Computed values

Q: What does MACE-MPA-0 (machine-learned potential) give for cubic Pt6PbMgO8 (Pm-3)?
A: The shear modulus (Hill average) is 61.23 GPa, the Young's modulus (Hill average) is 165.3 GPa, the elastic constant C11 is 268.1 GPa, the elastic constant C12 is 142.0 GPa and the elastic constant C44 is 60.05 GPa.

Q: What does PBEsol give for tetragonal TiLaAgO4 (I4mm)?
A: The mean electron effective mass is 0.82 electron masses.

Task: estimate the PET-OMat-S (machine-learned potential) result for O3-ScNaO2.
Answer: lowest optical phonon at the zone centre (negative if imaginary) 155.8 cm⁻¹

Task: estimate the SevenNet-0 (machine-learned potential) result for trigonal WSnS3Se (P3m1) (remark: doubtful: it includes the strain energy of another functional's geometry).
Answer: formation energy -0.41 eV per atom

Task: estimate the PBEsol result for rhombohedral RbClF2 (R-3m).
Answer: calculated smallest direct gap 3.537 eV

Task: estimate the AM05 result for tetragonal TiZrBa2O6 (P4/mmm) (at 8 GPa).
Answer: calculated band gap 2.24 eV
Experiment gives TiZrBa2O6 (alloy, Pm-3m) at ambient pressure a band gap of 3.3 eV (diffuse reflectance).

Q: What does PBE give for W2MoSi6 (C222) (-1% uniaxial strain along [001])?
A: The energy relative to the unstrained cell is 1.501 meV/atom and the uniaxial stress, positive in tension is -3.517 GPa.

Q: What does GW (G0W0 from PBE) give for MgZnO2 (P3m1) (+1% biaxial strain in the (0001) plane)?
A: The calculated smallest direct gap is 3.076 eV.
Measurements on MgZnO2 (alloy, P63mc) find a band gap of 4.5 eV (film).

Q: What does PET-OMat-S (machine-learned potential) give for orthorhombic CoPd5Si2Ge (Amm2) (-2% uniaxial strain along [100])?
A: The volume is 14.2 Å³ per atom.

Task: estimate the rSCAN result for a nanosheet of SnGeS2TeSe (+3% uniaxial strain in its plane, at right angles to a shortest lattice vector).
Answer: work function 5.46 eV

Task: estimate the r²SCAN+D3(BJ) result for orthorhombic BAl3Sb2As2 (Amm2).
Answer: shear modulus (Hill average) 44.74 GPa, Young's modulus (Hill average) 111.5 GPa, Poisson's ratio (Hill average) 0.246, Vickers hardness (empirical estimate) 6.755 GPa and longitudinal speed of sound in a polycrystal 5.518 km/s

Q: What does PET-OMAD-S (machine-learned potential) give for NaLiAsPN4 (I-4) (-0.75% uniaxial strain along [001])?
A: The volume is 11.0 Å³ per atom.

Task: estimate the PBEsol+D3 result for Li6S2HI (C2) (+1.5% biaxial strain in the (001) plane).
Answer: hole mass (harmonic mean over directions) 1.121 m_e, energy relative to the unstrained cell 1.394 meV/atom and mean in-plane stress, positive in tension 0.806 GPa

Q: What does PBEsol give for orthorhombic SiGe (Pmma)?
A: The bulk modulus is 81 GPa.

Task: estimate the PBE result for cubic barium metatitanate (-1% uniaxial strain along [001]).
Answer: volume 13.0 Å³ per atom
In experiments on unstrained BaTiO3 (Pm-3m), the volume is 12.89 Å³/atom (diffraction).

Task: estimate the LAK result for orthorhombic SnTi2Ba3O9 (Cmm2) (+2.4% uniaxial strain along [010]).
Answer: calculated band gap 2.95 eV

Task: estimate the LDA result for KScCuO3 (Imm2).
Answer: density of states within about 0.2 eV of the Fermi level 0.167 states/eV per atom

Q: What does r²SCAN give for monoclinic VNb2N3 (C2/m)?
A: The formation energy is -1.13 eV per atom.

Task: estimate the GW (G0W0 from PBEsol) result for GeSi3C4 (P3m1) (-1.5% biaxial strain in the (0001) plane, other dimensions held).
Answer: calculated smallest direct gap 4.225 eV

Task: estimate the PBE result for monoclinic Nb3TaC2N2 (Cm) (-1% uniaxial strain along [010]).
Answer: density of states within about 0.2 eV of the Fermi level 0.420 states/eV per atom

Task: estimate the HSE06@PBE result for gamma-Si3N4 (Fd-3m) (-1.2% biaxial strain in the (001) plane).
Answer: calculated band gap 4.69 eV
Experimentally, unstrained Si3N4 (γ, spinel, Fd-3m) has a band gap of 5.05 eV (direct).

Task: estimate the PBEsol result for trigonal Zn3Cd3Se2Te4 (P3m1) (+2% uniaxial strain along [1-100]) (remark: doubtful: the gap is so narrow that the bands may be crossed or inverted).
Answer: calculated band gap 0.02 eV

Q: What does MACE-MPA-0 (machine-learned potential) give for monoclinic HfLi4CO6 (C2)?
A: The volume is 11.5 Å³ per atom.

Q: What does PBE+D3 give for orthorhombic Ca2BaSb2 (Cmc21)?
A: The formation energy is -1.08 eV per atom.